Calculated properties

At the r²SCAN level, a neutral nitrogen-on-silver antisite in tetragonal manganese silver nitride (Mn3AgN) (space group P-4m2) (30-atom cell, μi = μi(pure element)) shows a defect formation energy of 0.75 eV. At the GGA-PBEsol level, orthorhombic SnNbS3Se (space group Ima2) shows a calculated band gap of 0.00 eV. At the r²SCAN level, trigonal titanium tantalum indium carbide (Ti3TaIn2C2) (space group P3m1) shows a lattice constant a of 3.125 Å and a lattice constant c of 14.26 Å. At the PET-MAD-S 1.6 (machine-learned potential) level, Ag substituting for Au in Sr3Au2 (space group R-3) (1 in 12) shows a substitution energy of 1.19 eV. At the PET-OMat-S (machine-learned potential) level, substitutional titanium on the zirconium site in monoclinic calcium yttrium zirconium phosphide (CaY2ZrP4) (space group P2/m) (1/4 substitution) shows a substitution energy of 1.26 eV. At the r²SCAN level, a (010) slab of lithium iron lead oxide (LiFePb2O6) (approximately 8 Å thick, indexed in the ordered unit cell, with Sn on the outermost Pb sites) shows a net moment of 0.47 μB/atom. According to MACE-MPA-0 (machine-learned potential), Ge substituting for Sn (next to 4 Au and 2 Sb) in AuSn3Sb2 (space group I4/mmm) (1 in 15) has a substitution energy of 0.64 eV. According to r2SCAN+D3(BJ)-ATM, substitutional bismuth on the sulfur site in rhombohedral gallium sulfide (GaS) (space group R-3m) (1/26 substitution) has a calculated widest gap near the Fermi level of 1.667 eV and a calculated gap between filled and empty levels of 0.000 eV. When GaS (3-layer polytype, R-3m) is measured, the band gap is 2.55 eV (film, room-temperature photoluminescence). At the HSE level, the (100) surface of Ca2ZrO4 (space group Pbam) (14.2 Å film) shows a calculated smallest direct gap of 3.807 eV. According to GGA-PBEsol, a neutral silicon vacancy (4-fold site) in tetragonal lanthanum nickel gallium silicide (La2Ni4GaSi3) (space group P-4m2) (30-atom cell, μi = μi(pure element)) has a defect formation energy of 2.86 eV. According to HSE, the CrB-type ScSi (100) surface (7.9 Å thick film) has a density of states within about 0.2 eV of the Fermi level of 0.639 states/eV per atom. According to GGA-PBEsol, a (100) slab of tetragonal barium manganese phosphide (BaMnP) (space group P4/nmm) (9.4 Å thick film) has a mean distance to the nearest neighbour of 2.527 Å, a distance between the film's outermost nuclei of 8.023 Å and a shortest distance between two atoms of 2.199 Å. According to HSE, substitutional calcium on the magnesium site in tetragonal Ba-Sr-Mg compound Ba2SrMg (space group P4/mmm) (1/8 substitution) (remark: doubtful: it includes the strain energy of another functional's geometry) has a substitution energy of 0.35 eV. According to r²SCAN, Pd substituting for Pt (site 1 of 2) in D022 VPt3 (space group I4/mmm) (1 in 24) has a lattice constant a of 3.863 Å, a lattice constant c of 7.886 Å, a mean distance from the doped site to its 12 nearest neighbours of 2.750 Å and a change in volume per atom of -0.110 %. According to HSE, Pb substituting for Ti in ilmenite NiTiO3 (space group R-3) (1 in 8) (remark: not the ground state) has a calculated widest gap near the Fermi level of 3.794 eV, a calculated gap between filled and empty levels of 3.794 eV, a net spin moment of the cell of 16 μB and a largest spin moment on one atom of 1.742 μB. According to BLYP, substitutional germanium on the indium site in cubic Zn-In compound ZnIn2 (space group Fm-3m) (1/16 substitution) (remark: doubtful: it includes the strain energy of another functional's geometry) has a substitution energy of 0.46 eV. At the DFT-LDA level, the (010) surface of Sc3SiTe2 (space group C2/m) (6.0 Å film) (remark: doubtful: it includes the strain energy of another functional's geometry) shows a surface energy of 1.62 J/m2. At the GGA-PBEsol level, a (111) slab of Ti-Al compound TiAl3 (thickness ≈ 11 Å) shows a density of states within about 0.2 eV of the Fermi level of 0.386 states/eV per atom. At the HSE03 level, a (110) slab of tetragonal indium tin selenide (InSn3Se4) (space group P4/mmm) (8.9 Å thick film) (remark: doubtful: it includes the strain energy of another functional's geometry) shows a surface energy of 0.21 J/m2. According to DFT-LDA, substitutional gallium on the magnesium site (site 1 of 2) in orthorhombic magnesium cadmium oxide (Mg3CdO4) (space group Pmn2_1) (1/12 substitution) has a calculated widest gap near the Fermi level of 1.802 eV and a calculated gap between filled and empty levels of 0.000 eV. According to EAM (force field), the tetragonal Zr-Au compound ZrAu (110) surface (space group P4/mmm) (10.7 Å thick film) has a surface energy of 1.18 J/m2. According to PET-OMat-S (machine-learned potential), orthorhombic Cu2Cs2SSe (space group Amm2) has a volume of 36.0 Å³/atom. At the GGA-PBEsol level, Cu substituting for Ta in TaSi2 (space group P3212) (1 in 9) shows a density of states within about 0.4 eV of the Fermi level of 0.293 states/eV per atom. According to GGA-PBEsol, substitutional zinc on the aluminum site (site 2 of 2) in monoclinic Ti-Ru-Al compound Ti5Ru8Al3 (space group P2/m) (1/6 substitution) has a density of states within about 0.4 eV of the Fermi level of 0.484 states/eV per atom. According to HISS, a (001) slab of monoclinic calcium zinc arsenide (CaZnAs) (space group C2/m) (12.7 Å thick film) (remark: doubtful: it includes the strain energy of another functional's geometry) has a surface energy of 0.47 J/m2. At the r²SCAN level, monoclinic rubidium thallium indium chloride (RbTlIn2Cl4) (space group P2/m) (remark: doubtful) shows a hole mass (harmonic mean over directions) of 0.451 m_e. According to r²SCAN, the (10-10) surface of HfZr2C3 (space group P-3m1) (14.2 Å film) has a surface energy of 3.93 J/m2. At the DFT-LDA level, a neutral tin-on-niobium antisite (site 5 of 6) in orthorhombic Nb-Pt-Sn compound Nb14PtSn (space group Cmmm) (32-atom cell, μi = μi(pure element)) (remark: doubtful: it includes the strain energy of another functional's geometry) shows a defect formation energy of -0.33 eV. According to HSE, a neutral bismuth-on-rhodium antisite in monoclinic Ti-Rh-Bi compound Ti4RhBi2 (space group C2/c) (28-atom cell, μi = μi(pure element)) (remark: doubtful: it includes the strain energy of another functional's geometry) has a defect formation energy of 2.99 eV. According to GGA-PBEsol, orthorhombic vanadium gold sulfide (V2AuS4) (space group Imm2) has a volume of 18.2 Å³/atom. At the HSE level, ScZrRuAg (space group P4mm) shows a calculated band gap of 0.00 eV. At the GGA-PBEsol level, cubic palladium thallium bromide (PdTl2Br6) (space group Fm-3m) shows a bulk modulus of 22 GPa.